Calculated properties

Ba2LuPO6 (Fm-3m, #225); DFT-HSE06; lowest zone-centre optic mode frequency (negative when imaginary): 137.8 1/cm
Cd3SnSe4 (I-42m, #121), +1% [100] uniaxial strain; HSEsol; computed lowest direct bandgap: 2.057 eV; energy relative to the unstrained structure: 0.173 meV/atom; uniaxial tensile stress (negative in compression): 0.187 GPa
Bi2O3 (R-3c); r²SCAN+SOC; computed lowest direct bandgap: 2.886 eV; vs experiment: Bi2O3 (β, tetragonal, P-421c): band gap 2.58 eV
Ba3Zn3AsP2H3 (R3, #146); BLYP; electron band mass: 0.14 m_e
normal spinel MgAl2O4, +2.4% axial strain along [111] at fixed cross-section; r²SCAN+D3(BJ); lowest zone-centre optic mode frequency (negative when imaginary): 257.3 1/cm; average high-frequency dielectric constant: 2.914; static refractive index n(0) averaged over directions: 1.707; refractive index difference ne − no: 0.012; vs experiment: unstrained MgAl2O4 (Fd-3m): electronic permittivity 3 (from n squared), refractive index 1.714 (at 589 nm)
SnGe7C4 (C2); PET-MAD-S 1.6 (machine-learned potential); ΔEf: 0.55 eV per atom
ScInGaN3 (P3m1, #156), +0.75% [0001] uniaxial strain; DFT-r2SCAN; mean ε_trans: -0.136 %
Cs2Ga2BrCl5 (P1, #1); DFT-PBEsol; maximum first-shell bond length around cesium: 3.840 angstrom
CsH2I (Pmmn); r²SCAN+D3(BJ) (remark: doubtful: it includes the strain energy of another functional's geometry); ΔEf: -0.98 eV per atom
WZ AlAs, at p = 3 GPa; PET-OMat-S+D3(BJ) (machine-learned potential); volume per atom: 21.9 Å³ per atom; vs experiment: AlAs (F-43m) at ambient pressure: volume 22.67 Å³/atom (diffraction)
Co4PdPt3 (I4/mmm, #139); DFT-PBEsol; magnetic moment: 1.11 μB per atom
Sc2RuIn (P4/mmm, #123); DFT-r2SCAN (remark: without LO-TO splitting); highest optical phonon frequency at Γ: 299 1/cm